Task: estimate the r2SCAN+rVV10 result for C8H10F2N6O3 [P-1].
Answer: formation energy -0.50 eV per atom

Q: What does DFT-r2SCAN give for PrRh2Sn4 intermetallic [Pnma]?
A: The formation energy is -0.66 eV per atom.

Q: What does DFT-r2SCAN give for LaSc4In5 [P4/mmm]?
A: The formation energy is -0.53 eV per atom.

Task: estimate the r2SCAN+rVV10 result for the copper rhenium chloride CuReCl6 [C2/m].
Answer: formation energy -0.83 eV per atom

Q: What does DFT-r2SCAN give for LaAgZnGa2 intermetallic [I-4m2]?
A: The formation energy is -0.53 eV per atom.

Q: What does r2SCAN+rVV10 give for the cesium magnesium zinc chloride CsMgZnCl5 [C2/c]?
A: The formation energy is -1.96 eV per atom.

Task: estimate the r2SCAN+rVV10 result for Ca3In3SnBi2 intermetallic [P-62m].
Answer: formation energy -0.54 eV per atom

Q: What does DFT-r2SCAN give for CaCoGe2 [Cmcm]?
A: The formation energy is -0.39 eV per atom.

Q: What does DFT-r2SCAN give for the lanthanum iridium carbide La6Ir2C [P21/c]?
A: The formation energy is -0.51 eV per atom.

Task: estimate the r2SCAN+rVV10 result for K3PaU2S6 [C2/m].
Answer: formation energy -1.77 eV per atom

Task: estimate the r2SCAN+rVV10 result for Gd2PoS2 [P-3m1].
Answer: formation energy -2.04 eV per atom

Q: What does r2SCAN+rVV10 give for LiCeBi2 intermetallic [P4/nmm]?
A: The formation energy is -0.81 eV per atom.

Q: What does r2SCAN+rVV10 give for Rb2TbBiSe4 [P2/m]?
A: The formation energy is -1.48 eV per atom.

Q: What does r2SCAN+rVV10 give for the sodium lead uranium telluride Na2Pb3UTe6 [C2/m]?
A: The formation energy is -0.79 eV per atom.

Q: What does DFT-r2SCAN give for Ti4TaIn3 intermetallic [I4/mmm]?
A: The formation energy is -0.20 eV per atom.

Q: What does DFT-r2SCAN give for the strontium palladium neptunium oxide Sr2PdNpO6 [C2/m]?
A: The formation energy is -2.70 eV per atom.

Q: What does DFT-r2SCAN give for the potassium manganese iridium arsenide KMnIrAs2 [I-4m2]?
A: The formation energy is -0.52 eV per atom.

Q: What does DFT-r2SCAN give for the manganese palladium platinum arsenide MnPdPt4As [P4/mmm]?
A: The formation energy is -0.44 eV per atom.

Q: What does r2SCAN+rVV10 give for AlOBr [Pca21]?
A: The formation energy is -2.40 eV per atom.

Task: estimate the DFT-r2SCAN result for PrRhO3 [Pnma].
Answer: formation energy -2.32 eV per atom
In experiments on it, the formation enthalpy is -1176 kJ/mol (extrapolated from measurements at 875 to 1,325 K, at 298 K, from a solid-state electrochemical cell).

Q: What does DFT-r2SCAN give for BaCaAu2 [P63/mmc]?
A: The formation energy is -0.74 eV per atom.

Task: estimate the r2SCAN+U result for the strontium iron ruthenium oxide Sr4Fe3RuO12 [P4/mmm].
Answer: formation energy -2.26 eV per atom

Q: What does r2SCAN+U give for Ba7Fe5Ge2O20 [R-3m]?
A: The formation energy is -2.37 eV per atom.

Q: What does DFT-r2SCAN give for the niobium molybdenum silicide NbMo2Si6 [C222]?
A: The formation energy is -0.46 eV per atom.